DFT results

tetragonal ordered Ba0.5Sr0.5HfO3 (No. 123), +1.6% uniaxial strain along [100]
functional: HSE06@PBE
calculated electronic band gap: 5.4 eV

triclinic ordered TaWSe3.5Te0.5 (No. 1), +2.4% uniaxial strain along [001], other dimensions held
functional: rev-vdW-DF2
calculated electronic band gap: 0.0 eV

cubic HgI (No. 221)
functional: r²SCAN+D3(BJ)
calculated electronic band gap: 0.0 eV
expt.: HgI (I4/mmm): band gap 2.37 eV (at 300 K, by optical absorption, on a single crystal)

wurtzite AlN (P63mc), -1% biaxial strain in the (0001) plane
functional: HSE06@PBE
calculated electronic band gap: 5.6 eV
expt.: unstrained AlN (2H, P63mc): band gap 6.2 eV (300 K)